{"compound": "double perovskite lanthanum magnesium titanate", "experiment": "a = 5.564 Å (powder XRD, on the paper's own axes)", "method": "RPBE", "cell parameter a [Å]": 5.625, "lattice parameter b [Å]": 5.721, "c [Å]": 9.770, "unit-cell angle β [degrees]": 125.05}
{"compound": "A15 triniobium aluminide", "experiment": "a = 5.187 Å (Cr3Si type)", "method": "GGA-PBEsol", "cell parameter a [Å]": 5.142}
{"compound": "AlNaGe", "space_group": "P4/nmm, #129", "experiment": "a = 4.163, c = 7.415 Å (anti-PbFCl type, tetragonal, XRD)", "method": "r2SCANh", "cell parameter a [Å]": 4.153, "c [Å]": 7.330}
{"compound": "Pb₅S₂I₆", "space_group": "C2/m, #12", "experiment": "a = 14.338, b = 4.437, c = 14.552 Å (single crystal, single-crystal X-ray diffraction, on the paper's own axes)", "method": "optB88-vdW", "cell parameter a [Å]": 14.525, "lattice parameter b [Å]": 4.474, "c [Å]": 14.790, "unit-cell angle β [degrees]": 98.00}
{"compound": "BaV₂O₆·H₂O", "space_group": "P2₁2₁2₁, #19", "method": "revPBE+D3", "cell parameter a [Å]": 7.435, "lattice parameter b [Å]": 9.031, "c [Å]": 9.791}
{"compound": "LiZnN", "space_group": "F-43m", "experiment": "a = 4.877 Å (fluorite type)", "method": "revPBE", "cell parameter a [Å]": 4.965}
{"compound": "CdCu₂SiS₄", "space_group": "Pmn2₁, #31", "experiment": "a = 7.609, b = 6.481, c = 6.249 Å (single crystal, 296 K, single-crystal XRD, on the paper's own axes)", "method": "r2SCANh", "cell parameter a [Å]": 7.614, "lattice parameter b [Å]": 6.447, "c [Å]": 6.238}
{"compound": "Au₂Tm", "space_group": "I4/mmm, #139", "experiment": "a = 3.644, c = 8.896 Å (diffraction)", "method": "LDA", "cell parameter a [Å]": 3.596, "c [Å]": 8.758}